Simulation summary

1. InGaAl2N4 [Cm], +1.2% uniaxial deformation along [010]: PBEsol static dielectric constant 10.2
2. GaInO3 [R3c]: PBEsol static dielectric constant 14.9
3. GaAlN2 [P4/mmm]: PBE static dielectric constant 35.3
4. Al3PAs2 [I-4m2]: PBE static dielectric constant 11.1
5. GaAl2PAs2 [P3m1], +2% (0001) biaxial strain: PBEsol (remark: doubtful) static dielectric constant 12.9
6. Sc2InAlN4 [R-3m]: PBEsol static dielectric constant 36.5
7. BC2N [P2221], -2.4% biaxial strain in the (010) plane: PBEsol static dielectric constant 6.6
8. Hf3SnO8 [I-42m]: PBEsol static dielectric constant 74.1; vs measured: Hf3SnO8 (alloy, Pbcn): static permittivity 13 (dielectric measurement)
9. Al3P2As [P3m1]: LDA static dielectric constant 10.8
10. LaAlO3 [P63/mmc]: PBEsol (remark: doubtful) static dielectric constant 56.5; vs measured: LaAlO3 (perovskite, R-3c): static permittivity 26.4 (single crystal, capacitance)
11. wurtzite ZnTe, +3% (0001) biaxial strain: PBEsol (remark: doubtful) static dielectric constant 11.8; vs measured: unstrained ZnTe (sphalerite, F-43m): static permittivity 9.67
12. PbMgSSe [P3m1]: PBE (remark: doubtful) static dielectric constant 44.2
13. MgSiO3 [R3c], +3% uniaxial deformation along [0001]: PBE static dielectric constant 14.6; vs measured: unstrained MgSiO3 (phase not stated): static permittivity 6 (ceramic, at 1 MHz)
14. ordered Na0.25Li0.75H [Pmmm], -0.75% (100) biaxial strain: PBE static dielectric constant 37.5
15. zinc-blende GaN [F-43m], +1.5% biaxial strain in the (001) plane: r2SCAN+D4 static dielectric constant 10.0; vs measured: unstrained GaN (zincblende, F-43m): static permittivity 9.3
16. SnSi7C8 [Pm], +4.5% shear strain between [010] and [001]: r2SCAN static dielectric constant 10.5
17. AlAs [F-43m], on the lattice of AlP: PBEsol static dielectric constant 10.7; vs measured: unstrained AlAs (F-43m): static permittivity 10.06 (300 K, derived from the measured refractive index)
18. nitratine (NaNO3) [R-3c], +1.5% (0001) biaxial strain: PBEsol static dielectric constant 5.5; vs measured: unstrained NaNO3 (R-3c): static permittivity 5.2 (293 K)
19. InAl2P2As [Imm2]: PBEsol (remark: doubtful) static dielectric constant 12.2
20. LiHS [Pmc21], -1% uniaxial strain along [010]: PBEsol static dielectric constant 5.4
21. ZnGaPS [R3m], -0.5% (0001) biaxial strain: PBEsol static dielectric constant 10.8
22. antifluorite Na2Se, -2% uniaxial deformation along [001]: PBE static dielectric constant 7.2
23. elpasolite Cs2NaScCl6: PBEsol static dielectric constant 8.4
24. wurtzite BN, +1.5% biaxial strain parallel to (0001), zero out-of-plane strain: PBEsol static dielectric constant 6.9; vs measured: unstrained BN (phase not stated): static permittivity 7.1 (298 K, from infrared measurement)